First-principles data

| crystal | symmetry | case | functional | remark | result | expt. |
|---|---|---|---|---|---|---|
| defect stannite HgIn2Te4 | - | based on the r²SCAN-rVV10 crystal structure | evGW0 | - | calculated direct band gap 1.41 eV | band gap = 0.9 eV (defect stannite, single crystal, 300 K, direct, E perpendicular to c, electroreflectance) |
| NaCl-type sodium bromide | - | based on the r²SCAN-rVV10 crystal structure | RPA | on PBEsol's orbitals, and not r²SCAN's | bulk modulus K 22 GPa | bulk modulus = 20.7 GPa (adiabatic) |
| CrB | Cmcm | - | MACE-MPA-0 (a learned potential that was trained on PBE), at its own relaxed structure and not DFT's | - | ΔEf -0.55 eV/atom | formation enthalpy = -75.4 kJ/mol (orthorhombic) |
| CsBi3Se5 | Pnma | - | r²SCAN0 | - | ΔEf -0.66 eV/atom | - |
| kagome metal CsTi3Bi5 | - | - | DFT (r2SCAN) | - | E_coh 3.28 eV/atom | - |
| Na2Zn3(SeO3)4 | C2/c, monoclinic | - | RPBE | - | ΔEf -1.08 eV/atom | - |
| B20 RuGe | - | - | DFT (r2SCAN) | - | ΔEf -0.27 eV/atom | - |
| strontium dinitrate | Pa-3, cubic | - | DFT (r2SCAN) | - | E_coh 4.33 eV/atom | - |
| rutile MgF2 | P42/mnm | on the r2SCAN structure | G₀W₀@HSE06 | - | calculated band gap 13.10 eV | optical gap = 11.8 eV (single crystal) |
| greenockite (cadmium(II) sulfide) | - | - | DFT-PBE | of the electrons alone, at long wavelengths | refractive index 2.47; birefringence 0.0149 | refractive index = 2.506 (greenockite, at 589 nm, anisotropic crystal), size of the birefringence = 0.014 (single crystal, at 550 nm) |
| phase II caesium nitrate | - | - | revPBE | it relaxed far from the starting structure | ΔEf -0.88 eV/atom | formation enthalpy = -506.1 kJ/mol (298.15 K, National Bureau of Standards evaluation of thermochemical measurements) |
| orthorhombic sodium fluoborate | - | - | r²SCAN+D4 | - | cell parameter a 6.739 Å; b-axis length 6.060 Å; lattice parameter c 6.742 Å | a = 6.842, b = 6.272, c = 6.795 Å (293 K, synchrotron powder XRD, on the paper's own axes) |